Crystal & Space group & System & Functional & V/N [Å^3/atom] & experimental value \\
\hline
O4 Ti1 V2 & C2/m & - & r2SCAN+U & 10.6 & - \\
O12 Sr3 V5 & Ia$\bar{3}$d & - & r²SCAN & 12.8 & - \\
LuWN2 & P63/mmc & - & r²SCAN & 11.2 & - \\
Fe4 Mn1 O8 Zn1 & F$\bar{4}$3m & - & HSE06 & 10.9 & - \\
Mg6 Ni1 O8 & Fm$\bar{3}$m & - & r2SCAN+U & 9.6 & - \\
Ni1 Te2 V1 & Pmna & - & r²SCAN & 23.1 & - \\
B1 Cs1 S3 Tl2 & P2$_{1}$/m & - & r2SCAN+rVV10 & 27.5 & - \\
Sc1 Te2 & P$\bar{3}$m1 & - & r2SCAN+rVV10 & 30.2 & - \\
C3 V2 Zr2 & C2/m & - & revTPSS & 12.3 & - \\
2H-CuCoO$_{2}$ & - & - & r2SCAN+U+rVV10 & 9.7 & CuCoO2 (R-3m): volume 10.05 Å³/atom (diffraction) \\
O32 Si1 Zr15 & P1 & - & r²SCAN & 11.7 & - \\
In2 Pd1 Sc1 & I4/mmm & - & r²SCAN & 20.2 & - \\
Ba3 Ni1 O4 & R$\bar{3}$c & - & r²SCAN & 18.4 & - \\
Pd2 Sb1 Th2 & P4/mbm & - & r²SCAN & 24.0 & - \\
hexagonal Gd2O3 & P-3m1 & - & r²SCAN & 14.2 & Gd2O3 (Ia-3): volume 15.80 Å³/atom (293 K, diffraction) \\
Ca1 Mg1 Pb1 & Pnma & - & r²SCAN & 27.6 & - \\
ilmenite-type potassium metaantimonate & - & - & r2SCAN+rVV10 & 15.2 & volume 15.11 Å³/atom (diffraction) \\
Ag1 Co2 La6 & Immm & - & r²SCAN & 28.4 & - \\
Nb5 Ta4 & I4/mmm & - & r²SCAN & 18.0 & - \\
F1 O32 P1 Si3 Zr12 & P1 & nonmagnetic calculation & r²SCAN & 10.7 & - \\
orthorhombic nickel monogermanide & - & - & PBEsol & 13.1 & volume 13.40 Å³/atom (diffraction) \\
Er1 O1 Si1 & R$\bar{3}$m & - & r²SCAN & 16.6 & - \\
Sb4 V5 & I4/m & nonmagnetic calculation & r²SCAN & 18.6 & - \\
As2 Mg1 Zn2 & P$\bar{3}$m1 & - & r²SCAN & 19.0 & - \\
In1 Mn2 Pd4 Sn1 & R$\bar{3}$m & - & r²SCAN & 16.3 & - \\
As1 Hg1 Na1 O4 & Cmcm & - & r²SCAN & 13.8 & - \\
Ca3 Cu4 & Cmcm & - & r²SCAN & 20.9 & - \\
Ga1 Sc4 Te3 & P2/c & - & r²SCAN & 24.7 & - \\
cubic titanium(II) hydride & - & nonmagnetic calculation & r²SCAN & 7.1 & TiH2 (Fm-3m): volume 7.42 Å³/atom (diffraction) \\
La16ReO16Se3S8 & Cm & - & r²SCAN & 20.8 & - \\
Se3 Te1 Zn4 & I$\bar{4}$2m & - & r2SCAN+rVV10 & 23.8 & - \\
Ti2 Zr1 & P6/mmm & - & r²SCAN & 19.6 & - \\